Computed values

Ba3SrB8O16 (P2) by r²SCAN+rVV10 -> calculated bandgap energy 5.3 eV
PbZr(BO3)2 (R32) by r²SCAN -> mass density 5.52 g/cm³, cohesive energy E_c 6.45 eV atom⁻¹
Mg3CrN4 (Pmn21) by HSE -> calculated minimum direct band gap 3.06 eV
ScNbN2 (R3m) by r²SCAN -> net spin moment 0.0 Bohr magnetons per atom
NiFeS (Cmcm) by r²SCAN+rVV10 -> formation energy per atom -0.3 eV atom⁻¹
HoPdSb (F-43m) by GGA-PBE -> mass density 9.17 g/cm³, decomposition energy ΔE_d (compound minus competing phases) -157 meV atom⁻¹
Tl2PrAg3Te4 (Pnma) by r²SCAN+rVV10 -> formation energy per atom -0.6 eV atom⁻¹
KMgAlWO6 (P312) by r²SCAN+rVV10 -> net spin moment 0.0 Bohr magnetons per atom
Fe2Se3 (C2/m) by r²SCAN -> atomic volume 26 Å^3/atom
ScPdZn (Cmcm) by r²SCAN -> mass density 7.03 g/cm³, decomposition energy ΔE_d (compound minus competing phases) -42 meV atom⁻¹, DOS at the Fermi level 0.52 per eV per atom
MgMnSn (P4/nmm) by r²SCAN -> net spin moment 0.0 Bohr magnetons per atom
iron(III) niobate (FeNbO4) (C2/m) by r²SCAN+U -> calculated minimum direct band gap 2.83 eV [measured: FeNbO4 (alloy, Pbcn): band gap = 2.08 eV (photoelectrochemical spectral response)]
D022 MoNi3 (I4/mmm) by r²SCAN -> mass density 9.77 g/cm³, decomposition energy ΔE_d (compound minus competing phases) 28 meV atom⁻¹, cohesive energy E_c 4.92 eV atom⁻¹, DOS at the Fermi level 0.75 per eV per atom
SrFe2Se4 (I4/m) by r²SCAN -> mass density 4.77 g/cm³, decomposition energy ΔE_d (compound minus competing phases) 2 meV atom⁻¹, cohesive energy E_c 3.96 eV atom⁻¹
Gd4CBi2 (I4/mmm) by r²SCAN -> shear modulus 30 GPa, Young modulus 77 GPa
AlZrTe (P-3m1) by r²SCAN+rVV10 -> mass density 5.50 g/cm³, decomposition energy ΔE_d (compound minus competing phases) 204 meV atom⁻¹, cohesive energy E_c 4.71 eV atom⁻¹, DOS at the Fermi level 0.49 per eV per atom
Ca2BC2N2(CN) (Cm) by r²SCAN -> calculated bandgap energy 0.9 eV
Lu2TeO6 (P-31c) by HSE -> calculated minimum direct band gap 4.92 eV
Cs3CoO3(O2) (C2/m) by r²SCAN+U -> maximum local moment m_max 2.85 μ_B, saturation magnetisation μ_0M_s 0.00 T, energy of the lowest non-ferromagnetic order relative to the ferromagnetic state -167 meV per magnetic atom
PbMg2F6 (P4/mmm) by HSE -> formation energy per atom -3.2 eV atom⁻¹
Fr2ScBr5 (P4/mmm) by r²SCAN+rVV10 -> atomic volume 40 Å^3/atom
KMoF5 (P4/mmm) by GGA-PBE -> mass density 2.91 g/cm³, decomposition energy ΔE_d (compound minus competing phases) 5 meV atom⁻¹, cohesive energy E_c 4.47 eV atom⁻¹
orthorhombic cesium lead bromide by HSE -> calculated minimum direct band gap 3.83 eV
Pb2TiTcO6 (Pnc2) by r²SCAN -> net spin moment 0.0 Bohr magnetons per atom
A15 vanadium-gallium (Pm-3n) by GGA-PBE -> maximum local moment m_max 0.17 μ_B, saturation magnetisation μ_0M_s 0.15 T, magnitude of the spin polarisation P at the Fermi energy 8 %, energy of the lowest non-ferromagnetic order relative to the ferromagnetic state 1 meV per magnetic atom
Cr5O8 (C2) by r²SCAN+U -> formation energy per atom -2.3 eV atom⁻¹
CaCu4Ga (P-6m2) by r²SCAN -> mass density 6.58 g/cm³, decomposition energy ΔE_d (compound minus competing phases) 0 meV atom⁻¹, cohesive energy E_c 3.63 eV atom⁻¹, DOS at the Fermi level 0.34 per eV per atom
BaCaHgAs2 (I-4m2) by r²SCAN+rVV10 -> formation energy per atom -1.0 eV atom⁻¹
Tl2GdO2Cl (P-3m1) by r²SCAN+rVV10 -> maximum local moment m_max 6.87 μ_B, saturation magnetisation μ_0M_s 0.00 T, energy of the lowest non-ferromagnetic order relative to the ferromagnetic state -5 meV per magnetic atom
BaPb(BO3)2 (R-3) by r²SCAN -> net spin moment 0.0 Bohr magnetons per atom
copper(II) hexafluorotitanate (CuTiF6) (P-1) by r²SCAN+U -> formation energy per atom -3.0 eV atom⁻¹
LaCrAsO (P4/nmm) by r²SCAN -> atomic volume 19 Å^3/atom [measured: volume = 18.34 Å³/atom (300 K, diffraction)]